Simulation summary

G0W0@r2SCAN (with r2SCAN's spin-orbit coupling added) run on BeTe (F-43m) finished: computed Eg^dir (G0W0+SOC) = 4.69 eV, computed G0W0+SOC direct–fundamental gap difference = 1.88 eV
r2SCAN meta-GGA run on FeNi4 (I4/m), (001) surface finished: electron work function = 4.77 eV [observed: FeNi4 (Fm-3m): work function = 5 eV]
r2SCAN meta-GGA run on Hg3CdTe4 (P-43m) finished: net magnetic moment μ = 0.00 μB per atom
r2SCAN+U run on quadruple perovskite Fe4Cu3NdO12 finished: mean atomic volume = 10.2 Å³ per atom [observed: volume = 10.06 Å³/atom (100 K, diffraction)]
r2SCAN meta-GGA run on SiC4N4H10 (P21) finished: computed direct band gap = 5.58 eV
r2SCAN+rVV10 run on Al3Ni4Ta (P4/mmm) finished: net magnetic moment μ = 0.00 μB per atom
r2SCAN+rVV10 with the gap of HSE06, with independent particles run on SnPb3Te4 (P4/mmm) finished: largest principal refractive index in the long-wavelength limit = 5.14, E0 (Wemple-DiDomenico model) = 2.0 eV
r2SCANh run on Bi2Ti4O11 (C2/c) finished: computed band gap Eg = 3.39 eV [observed: optical gap = 3.24 eV (monoclinic, powder, UV-Vis diffuse reflectance)]